According to LDA, O<sub>N</sub> (next to 2 Al and 4 Sc) in AlSc<sub>2</sub>YN<sub>4</sub> in Pmmm (site fraction 1/16) has a lattice constant a of 3.103 Å, a lattice constant b of 4.567 Å, a lattice constant c of 6.235 Å, a mean distance from the doped site to its 6 nearest neighbours of 2.263 Å and a change in volume per atom of -0.373 %.
According to PBEsol, PdCo in P3m1 has a lattice constant a of 2.645 Å and a lattice constant c of 16.79 Å.
According to LDA, Ge<sub>In</sub> (site 2 of 4) in GaIn<sub>4</sub>ScN<sub>6</sub> in P3m1 (site fraction 1/12) has a lattice constant a of 3.439 Å, a lattice constant c of 16.40 Å, a mean distance from the doped site to its 4 nearest neighbours of 1.885 Å and a change in volume per atom of -1.578 %.
According to r2SCAN, Ag<sub>2</sub>Sr in Imma has a lattice constant a of 4.810 Å, a lattice constant b of 7.704 Å and a lattice constant c of 8.280 Å. In experiments on Ag2Sr (Imma), a = 4.817, b = 7.71, c = 8.263 Å (diffraction, on the paper's own axes).
According to PBEsol, FeNiB in Ima2 has a lattice constant a of 4.186 Å, a lattice constant b of 4.987 Å, a lattice constant c of 4.958 Å, a density of 8.043 g/cm³, a mean distance to the nearest neighbour of 2.112 Å and a shortest distance between two atoms of 2.093 Å.
At the PBEsol level, Ga<sub>Si</sub> in HfSiC<sub>2</sub> in R3m (site fraction 1/7) shows a lattice constant a of 3.307 Å, a lattice constant c of 16.61 Å and a change in volume per atom of 1.151 %.
At the PBEsol level, P<sub>B</sub> (10-fold site) in Ni<sub>2</sub>Fe<sub>2</sub>B<sub>3</sub> in C2/c (doped with 16.7% phosphorus) shows a lattice constant a of 6.449 Å, a lattice constant b of 4.819 Å, a lattice constant c of 7.957 Å, a mean distance from the doped site to its 10 nearest neighbours of 2.258 Å and a change in volume per atom of 4.837 %.
At the PBEsol level, rhodochrosite (manganese carbonate) shows a lattice constant a of 4.750 Å and a lattice constant c of 15.36 Å. In the lab, it shows a = 4.777, c = 15.664 Å (calcite type (rhodochrosite), 299 K, X-ray diffraction).
At the PBEsol level, ordered Ge<sub>2.5</sub>Si<sub>0.5</sub>N<sub>4</sub> in I-4 shows a lattice constant a of 6.773 Å and a lattice constant c of 6.715 Å.
According to PBE, A15 GaV<sub>3</sub> has a lattice constant a of 4.786 Å. Experimentally, it has a = 4.815 Å (Cr3Si type (A15)).
At the PBEsol level, V<sub>2</sub>TiWO<sub>8</sub> in Pm shows a lattice constant a of 4.636 Å, a lattice constant b of 2.875 Å, a lattice constant c of 9.289 Å, a density of 6.192 g/cm³, a mean distance to the nearest neighbour of 1.909 Å and a β of the conventional cell of 90.93 °.
According to r²SCAN+D3(BJ), SnPbP<sub>2</sub> in P3m1 has a lattice constant a of 3.991 Å, a lattice constant c of 8.856 Å, a density of 5.273 g/cm³, a mean distance to the nearest neighbour of 2.553 Å and a mean distance from Sn to its 4 nearest neighbours of 2.538 Å.
At the PBEsol level, Pb<sub>Fe</sub> in FeRuBi<sub>2</sub>O<sub>6</sub> in R3 (site fraction 1/4) (remark: not the ground state) shows a lattice constant a of 5.698 Å, a lattice constant c of 13.32 Å, a mean distance from the doped site to its 6 nearest neighbours of 2.386 Å and a change in volume per atom of 3.178 %.
At the PBE level, NbYSi<sub>4</sub> in Amm2 shows a lattice constant a of 3.669 Å, a lattice constant b of 3.671 Å, a lattice constant c of 15.42 Å, a density of 4.705 g/cm³, a mean distance to the nearest neighbour of 2.575 Å and a shortest distance between two atoms of 2.371 Å.
According to PBEsol, AlIn<sub>3</sub>N<sub>3</sub>P in Pm has a lattice constant a of 5.753 Å, a lattice constant b of 3.539 Å and a lattice constant c of 6.347 Å.
According to PBE, bcc Ta has a lattice constant a of 3.318 Å. Experiment gives it a = 3.303 Å (cubic).
According to r2SCAN, Fe<sub>Ti</sub> (site 1 of 4) in Ti<sub>4</sub>Hf<sub>2</sub>C<sub>3</sub>N<sub>3</sub> in Cm (doped with 12.5% iron) has a lattice constant a of 15.96 Å, a lattice constant b of 3.105 Å, a lattice constant c of 5.380 Å, a mean distance from the doped site to its 6 nearest neighbours of 2.164 Å and a change in volume per atom of -1.219 %.
At the PBE level, P<sub>S</sub> (4-fold site) in NaS<sub>2</sub> in I-42d (site fraction 1/16) shows a lattice constant a of 9.714 Å, a lattice constant c of 12.05 Å, a mean distance from the doped site to its nearest neighbour of 2.034 Å and a change in volume per atom of 1.423 %.
At the PBEsol level, Ge substituting for Al (site 2 of 3) in Ni2Al5 in R-3m (1 in 20) shows a lattice constant a of 2.820 Å, a lattice constant c of 42.54 Å and a change in volume per atom of 0.262 %.
According to PBEsol, As<sub>Si</sub> (next to 2 Co and 2 Ni) in NiCo<sub>3</sub>Si<sub>8</sub> in P-1 (site fraction 1/24) has a lattice constant a of 3.771 Å, a lattice constant b of 6.540 Å, a lattice constant c of 6.529 Å, a mean distance from the doped site to its 4 nearest neighbours of 2.319 Å and a change in volume per atom of 0.737 %.
At the PBE level, MgSrSeTe in R3m shows a lattice constant a of 4.334 Å and a lattice constant c of 21.28 Å.
At the r2SCAN level, Rb substituting for K in KMgH3 in Pm-3m (1 in 8) shows a lattice constant a of 3.999 Å, a mean distance from the doped site to its 12 nearest neighbours of 2.855 Å and a change in volume per atom of 1.073 %.
At the PBE level, α-PbF<sub>2</sub> shows a lattice constant a of 6.573 Å, a lattice constant b of 3.942 Å and a lattice constant c of 7.830 Å. As measured, it has a = 6.427, b = 3.891, c = 7.636 Å (diffraction, on the paper's own axes).
At the PBEsol level, TiGeCSi in P3m1 shows a lattice constant a of 3.626 Å, a lattice constant c of 5.521 Å, a density of 4.242 g/cm³, a mean distance to the nearest neighbour of 2.056 Å and a shortest distance between two atoms of 1.869 Å.